First-principles data

| Compound | Symmetry | Case | Method | Remark | Result | measured |
|---|---|---|---|---|---|---|
| InO3Sc | R32 | Ge at the In position, 1 of 8 replaced | PBE | - | net spin magnetic moment per cell 0.926 μ_B; highest spin moment of any atom 0.152 μ_B | - |
| tetragonal GeO2 | - | (100) facet, film thickness 9.0 Å | HSE06 | - | computed band-gap energy 3.70 eV | bulk GeO2 (rutile, P42/mnm): band gap = 4.68 eV (10 K, optical absorption) |
| C2Hf3N | I4/mmm | neutral C monovacancy, 30 atoms/cell | PBEsol | - | D(E) averaged from about 0.4 eV below to about 0.4 eV above E_F 0.222 states/eV per atom | - |
| Ti2CSi | Imm2 | - | PET-OMAD-S (machine-learned potential) | - | ΔH_f -0.57 eV atom⁻¹ | - |
| Ge3N4 | I-43d | - | PET-OMAD-S+D3(BJ) (machine-learned potential) | - | cell volume per atom 11.1 Å3/atom | - |
| cinnabar CdTe | - | (10-10) facet, film thickness 17.0 Å | r2SCAN | doubtful: it includes the strain energy of another functional's geometry | surface formation energy 0.46 J/m^2 | - |
| YAl5N6 | C2/m | - | HSE06 | - | computed band-gap energy 3.14 eV | - |
| Al2AsIn10PSb10 | P1 | - | LDA | - | excess enthalpy over a mechanical mixture of Cm In5AlPSb5 and Cm In5AlAsSb5 -0.205 meV/atom | - |
| Ag2Ba2BiP | P-6m2 | - | PBE+D4 | doubtful | D(E) averaged from about 0.4 eV below to about 0.4 eV above E_F 0.119 states/eV per atom | - |
| FeB-type SiTi | Pnma | - | LDA | - | ΔH_f -0.85 eV atom⁻¹ | formation enthalpy = -159 kJ/mol, or -0.824 eV/atom |
| TaMoN2 | P-3m1 | (10-10) surface, 7.5 Å film | PBEsol | - | D(E) averaged from about 0.2 eV below to about 0.2 eV above E_F 0.432 states/eV per atom | - |
| HfO4Zr | P21 | - | r2SCAN | doubtful: it includes the strain energy of another functional's geometry | ΔH_f -3.86 eV atom⁻¹ | - |